Crystal	Symmetry	Case	Functional	Remark	Result	measured
ScSi2TaO8	I-4m2	-	SevenNet-l3i5 (machine-learned potential)	-	C44 94.14 GPa; Hill-averaged Poisson ratio 0.310; aggregate compressional wave velocity V_P 8.255 km/s; isotropic aggregate V_S 4.330 km/s; Debye temperature from elastic wave velocities 655.4 K	-
CoPtNi	P3m1	-	GGA-PBE	-	DOS near E_F (about ±0.2 eV) 1.143 states/eV per atom; mean carrier speed at the Fermi energy 3.341 10⁵ m/s; spin polarization ratio near the Fermi energy -69.96 %; largest on-site spin moment 1.893 μB	-
Fe3PtB4	Imm2	-	MACE-MPA-0 (machine-learned potential)	doubtful: it relaxed to a cell whose proportions differ from the given one's by over 8%	formation energy per atom -0.17 eV per atom	-
HfZrN2	P-6m2	+3.6% uniaxial strain along [0001]	GGA-PBE	-	frequency of the lowest Γ-point optical mode (negative values denote imaginary frequencies) 145.0 1/cm	-
GeSiCSn	Pmm2	-	LAK	-	DOS near E_F (about ±0.2 eV) 0.254 states/eV per atom; mean carrier speed at the Fermi energy 8.719 10⁵ m/s	-
6H-SiC	P63mc	started as P63mc (form 2)	EDIP (force field)	-	V/N 10.4 Å3/atom	volume = 10.36 Å³/atom (6-layer polytype, diffraction)
tetragonal Cu2S	-	-	GGA-PBEsol	-	harmonic mean of the directional hole effective masses 0.959 m0	Cu2S (chalcocite, P21/c): hole mass = 1.5 m_e (approximate)
EuBaHfTiO6	F-43m	-2% biaxial strain in the (001) plane	GGA-PBE	-	V/N 13.1 Å3/atom	-
Mn	Im-3m	-	GGA-PBEsol	-	DOS near E_F (about ±0.2 eV) 1.990 states/eV per atom; mean carrier speed at the Fermi energy 2.850 10⁵ m/s; spin polarization ratio near the Fermi energy 40.53 %; largest on-site spin moment 0.704 μB	Mn (I-43m): ordered moment = 1.9 μB (for Mn)
TiWCo3Al3	R-3m	-	GGA-PBEsol	-	DOS near E_F (about ±0.2 eV) 0.667 states/eV per atom; spin polarization ratio near the Fermi energy 27.94 %; largest on-site spin moment 0.357 μB	-
In3NSb2	Immm	-	r2SCAN+D4	-	DOS near E_F (about ±0.2 eV) 0.315 states/eV per atom	-
Hf2ZrVSe8	P-3m1	-	r2SCAN+rVV10	-	magnetic moment per atom 0.09 μB/atom	-
MgSnP2	P3m1	-	GGA-PBE	doubtful	modulus of rigidity (Hill average) 21.68 GPa; polycrystalline Young's modulus (Hill) 57.10 GPa; C11 88.10 GPa; C12 46.44 GPa; C13 27.17 GPa; C33 91.29 GPa	-
Ta2O5	I4/mmm	-	GLLB-SC	-	computed E_g 3.80 eV	Ta2O5 (phase not stated): band gap = 4.0 eV (approximate)
HfZrO4	P-4m2	at 20 GPa	GGA-PBE	-	B_0 275 GPa	-
ScGa2AlO6	R3	R3 order with 54% unlike pairs	SevenNet-l3i5 (machine-learned potential)	-	V/N 10.2 Å3/atom	-